Calculated properties

SrGdCuSe3 [Pnma], neutral Se vacancy, Se-rich / r2SCAN+rVV10 / formation enthalpy 4.03 eV
CrIn3Al8Sb12 [P1], (001) facet / r2SCAN+rVV10 / surface formation energy 0.77 J/m²
ordered Mg0.5Hg0.25Zn0.25S [I-42m] / r2SCAN+U, scaled to measurement / photoluminescence (PL) emission energy of divalent manganese from r2SCAN with a Hubbard U correction 2.16 eV
ordered BeSnAs0.5P1.5 [C2] / r2SCAN meta-GGA / D_calc 4.29 g cm⁻³ / ΔE vs. competing phases 6 meV/atom / E_coh per atom 3.67 eV per atom
HeZr3Ni6Si6 [P-1], no spin / r2SCAN meta-GGA / formation energy per atom -0.55 eV per atom
Co3AlSi5 [Imm2] / r2SCAN meta-GGA / D_calc 4.94 g cm⁻³ / ΔE vs. competing phases 34 meV/atom / E_coh per atom 4.95 eV per atom / N(E_F) 0.45 per eV per atom
TaNbN [P4/nmm] / r2SCAN meta-GGA / incompressibility 269 GPa
HfTi2N [Cmmm] / r2SCAN meta-GGA / shear modulus 102 GPa / E-modulus 251 GPa
Sr2HoSbO6 [Fm-3m] / r2SCAN meta-GGA (remark: 4f moments left out) / total magnetic moment per atom 0.00 μB/atom
cubic CsSnBr3 / r2SCAN+rVV10 / mean atomic volume 38.5 Å^3/atom
PrSi2 [I41/amd] / r2SCAN meta-GGA (remark: 4f levels left out) / theoretical electronic band gap 0.00 eV [lab value: band gap 0 eV (tetragonal, metallic, no gap)]
C6H12O [Pc] / r2SCAN+rVV10 / D_calc 1.18 g cm⁻³ / ΔE vs. competing phases 66 meV/atom / E_coh per atom 4.33 eV per atom
PtTe [R-3m] / vdW-DF-cx / mean atomic volume 22.6 Å^3/atom [lab value: volume 22.65 Å³/atom (diffraction)]
Ac4AsTe3 [Cmmm] / r2SCAN+rVV10 / D_calc 7.84 g cm⁻³ / ΔE vs. competing phases 1 meV/atom / E_coh per atom 5.05 eV per atom / N(E_F) 0.47 per eV per atom
K2SiN2 [Ibam] / r2SCAN meta-GGA / mean atomic volume 16.4 Å^3/atom
Hg8Cd7TcTe8S8 [P1] / r2SCAN meta-GGA (remark: the magnetic order is undecided) / total magnetic moment per atom 0.00 μB/atom